Compound, Space group, Theory, Remark, V/N [Å³/atom], lab value
Ta₁₀IrPd, "P1̄, triclinic", SevenNet-0 (machine-learned potential), -, 17.7, -
Sn₂BiSbTe₅, "Cm, monoclinic", PET-OMat-S (machine-learned potential), -, 35.7, -
SnZrS₃, "Pnma, orthorhombic", DFT (r2SCAN), -, 24.9, "volume 23.63 Å³/atom (295 K, diffraction)"
Ta₂RuCoNi₄, "Cmmm, orthorhombic", r2SCAN+rVV10, -, 12.3, -
TiZr2N, C2/m, DFT (r2SCAN), -, 16.9, -
K₂SrPbGe₂O₇, "P3, trigonal", hybrid DFT (HSE06), -, 18.4, -
RhGaSe3, P21/m, r2SCAN+D3(BJ), -, 22.7, -
Fe₂Ir₅Ni₂, "C2/m, monoclinic", DFT-PBEsol, not the ground state, 12.8, -
NiPt₃Si₄, "Pm, monoclinic", PET-OMat-S (machine-learned potential), -, 14.5, -
SrY2F8, C2, DFT (r2SCAN), -, 12.9, -
AuAgPd₂In₂, "Cm, monoclinic", BEEF-vdW, -, 18.6, -
Ti₈Mo₄NiRh₃, "Pm3̄m, cubic", PET-OMat-S (machine-learned potential), -, 15.1, -
VS2N3Cl2, P-1, HSE06+D3, -, 19.4, -
Zr3GeO8, P-43m, rigid-ion Morse (force field), -, 11.0, Zr3GeO8 (I-42m): volume 10.91 Å³/atom (diffraction)
Ba₃Mg₆Cu₂AgIn₃, "Fmm2, orthorhombic", DFT-PBEsol, -, 26.3, -
IrNiCuAlGa₂, "I4mm, tetragonal", SevenNet-0 (machine-learned potential), doubtful: it relaxed to a cell whose proportions differ from the given one's by over 8%, 13.5, -
Mg₂Al₃GaTe₈, "C2, monoclinic", DFT (r2SCAN), -, 32.9, -
Nb₂WSi₂, "P4/mbm, tetragonal", HISS+SOC, -, 15.0, -
Li2CdGeS4, Fmm2, DFT (r2SCAN), -, 21.1, "Li2CdGeS4 (Pmn21): volume 21.10 Å³/atom (296 K, diffraction)"
Cu₂Zn₃HgB₂Se₈, "C2, monoclinic", DFT-PBEsol, -, 19.9, -
MnNiSn, "P6₃/mmc, hexagonal", DFT (r2SCAN), -, 15.3, -
LiLa₂TaO₆, "R3̄, rhombohedral", MACE-MPA-0 (machine-learned potential), -, 13.0, -
SrCaMg₂Hg₄Al₄, "C2/m, monoclinic", DFT-PBEsol, -, 22.1, -
InGaS₃, "Cmc2₁, orthorhombic", DFT (LDA), -, 21.4, -
Nb₂B, "Pnnm, orthorhombic", DFT-PBEsol, -, 14.6, -
Pb₅SnSe₆, "P2/m, monoclinic", PET-OMat-S (machine-learned potential), -, 29.7, -
Nb₄CoAg₂, "Cmmm, orthorhombic", DFT (LDA), -, 15.9, -
KLi₂NiO₂, "I4/mmm, tetragonal", PET-OMat-S (machine-learned potential), -, 13.3, -
ordered Hg₀.₅Zn₀.₅S, "Cm, monoclinic", Stillinger-Weber (force field), -, 22.3, -
ordered Ge₀.₇₅Si₀.₂₅, "Pmc2₁, orthorhombic", hybrid DFT (HSE06), -, 22.1, -
Y4Fe4InGa, C2/m, DFT (r2SCAN), -, 20.0, -
Y₄HfC₅, "I4/m, tetragonal", DFT-PBEsol, -, 15.0, -